formula	symmetry	case	functional	remark	theoretical electronic band gap [eV]	lab value
CuLaMgZn	F4̄3m	using the MgScCuZn cell parameters	rev-vdW-DF2	-	0.00	-
Se₂Sn₃Te₄	P3̄m1	-	HSE03	-	0.00	-
FrLiZnTeSe	C2221	-	DSH	-	3.17	-
F₈HgSb₂	C2/m	-	HSE06	-	4.06	-
lanthanum zirconate	C2/m	-	GW (G0W0@r2SCAN)	-	5.61	-
silicon carbide	Imm2	under biaxial strain of -0.8% in the (100) plane	GW (G0W0@r2SCAN)	-	1.34	unstrained SiC (hexagonal, c = 1.5117 nm, P63mc): band gap 2.86 eV (300 K)
AlLaPb	I4₁md	-	LDA	-	0.00	-
ordered CuS₀.₅Te₀.₅	P4̄m2	under biaxial strain of +1.6% in the (100) plane	r2SCAN-L	-	0.00	-
C₃V₅W	P3m1	-	HSE06	-	0.00	-
KLaSn2O6	Imm2	-	BEEF-vdW	-	1.47	-
sodium disulfide	R3m	using the NaSe cell parameters	BLYP	-	0.97	-
Al3N2P	Imm2	-	HSE06	-	0.47	-
Mg₃PbSSe₂Te	Cm	-	DD-r2SCANH+SOC	-	2.74	-
FrLi₃S₂	P3̄m1	-	SCAN+rVV10	-	2.84	-
zinc-blende SiGe	F-43m	+2% biaxial strain in the (110) plane	TASK	-	0.96	Si0.5Ge0.5 (alloy, amorphous): optical gap 1.45 eV (film, hydrogenated a-Si,Ge:H, about 50 at.% Ge, glow discharge, Tauc plot)
ordered AlAs₀.₈Sb₀.₂	Imm2	-	v2-sregTM	-	1.06	-
Ag₂CuW	I4/mmm	using the WRh₂Cu cell parameters	vdW-DF2	-	0.00	-
lead(II) oxide	P4₂/mnm	-	r²SCAN	doubtful: the gap is so narrow that the bands may be crossed or inverted	0.09	PbO (phase not stated): band gap 1.9 eV (298 K)
MgCu2SiS4	Pmn21	-	TM	-	1.96	optical gap 3.2 eV (at an unstated temperature, by diffuse reflectance)
MgYCuAsP	Cm	-	r²SCAN	-	0.28	-
LaAlPAs	R3m	-	rev-vdW-DF2	-	1.24	-
La2NiZn	Amm2	+3% biaxial strain in the (001) plane	AM05	-	0.00	-
Au₂GeS₂Se₂Sr	C2	-	DD-RSH-CAM	-	2.14	-
CuMoNiTi₃	I4/mmm	-	WC	-	0.00	-